DFT results

* Na2Be4SiAs2 in I4/mmm: HSEsol calculated band gap 0.2 eV
* SbSeTh in P4/nmm, #129: r2SCAN+rVV10 net spin moment 0.0 Bohr magnetons per atom
* bismuth oxyselenide in I4/mmm, #139: DFT (PBE) mass density 9.18 g cm⁻³, formation energy with respect to competing phases -27 meV/atom, cohesive energy 3.74 eV atom⁻¹
* LuPd2Si2 in I4/mmm: r2SCAN meta-GGA formation energy per atom -0.9 eV atom⁻¹
* B2LaO6Rh in R-3, #148: HSE06 hybrid DFT calculated direct band gap 4.00 eV
* Co2CuLiPd4 in R-3m, #166: r2SCAN meta-GGA formation energy per atom -0.1 eV atom⁻¹
* Br4FeRb2 in P-1, #2: r2SCAN+U volume per atom 37 Å³ per atom
* MgFe2Se4 in I-4: r2SCAN+rVV10 maximum on-site magnetic moment 3.46 Bohr magnetons, magnetization 0.00 T, ferromagnetic stabilization energy relative to the lowest competing magnetic order -469 meV per magnetic atom
* As2CdSr2 in Cmc21, #36: HSE06 hybrid DFT volume per atom 29 Å³ per atom [measured: volume 28.52 Å³/atom (150 K, diffraction)]
* spinel cadmium thioaluminate: DFT (PBE) calculated band gap 2.5 eV [measured: CdAl2S4 (I-4): band gap 3.82 eV (single crystal, 295 K, transmittance and reflectance)]
* LiGaO2 in Pna21: HSE06 hybrid DFT formation energy per atom -2.1 eV atom⁻¹
* cubic perovskite AgF3Ni, start: HSE06: G0W0@HSE06 HSE06+G0W0 band gap 5.01 eV, minimum spin-conserving direct band gap (HSE06+G0W0) 5.07 eV, exchange splitting of the conduction band minimum from G0W0 on top of HSE06 0.00 eV, splitting between majority- and minority-spin valence band edges in HSE06-based G0W0 0.00 eV
* Al2Ge6O21Pb6 in P321, #150: r2SCAN+rVV10 bulk modulus K 50 GPa
* NaRhGeO4 in Pmc21: r2SCAN meta-GGA formation energy per atom -1.6 eV atom⁻¹
* Ba2CuO4Pd in P21/m, #11: r2SCAN+rVV10 net spin moment 0.0 Bohr magnetons per atom
* Cr2Si6V in C222, #21: DFT (PBE) bulk modulus K 188 GPa
* RbUO3Cl in P21/m: r2SCAN+rVV10 mass density 5.50 g cm⁻³, formation energy with respect to competing phases -25 meV/atom, cohesive energy 5.73 eV atom⁻¹
* HfI2Cl in Amm2: HSE06 hybrid DFT calculated direct band gap 1.04 eV, mass density 4.39 g cm⁻³
* rhenium trichloride in R32, #155: r2SCAN+rVV10 net spin moment 0.0 Bohr magnetons per atom
* Co15Fe2Y2 in R-3m, #166: r2SCAN meta-GGA mass density 8.07 g cm⁻³, formation energy with respect to competing phases 18 meV/atom, cohesive energy 4.75 eV atom⁻¹, DOS at the Fermi level 0.66 per eV per atom
* lenaite (silver iron sulfide): r2SCAN meta-GGA mass density 4.55 g cm⁻³, formation energy with respect to competing phases -30 meV/atom, cohesive energy 3.80 eV atom⁻¹ [measured: density 4.53 g/cm³ (chalcopyrite)]
* Mn2NZr in P4/nmm, #129: r2SCAN+rVV10 calculated band gap 0.0 eV
* KO2Sb in C2/c, #15: HSE06 hybrid DFT calculated band gap 2.9 eV
* Ag6Te in P4/mmm: r2SCAN+rVV10 net spin moment 0.0 Bohr magnetons per atom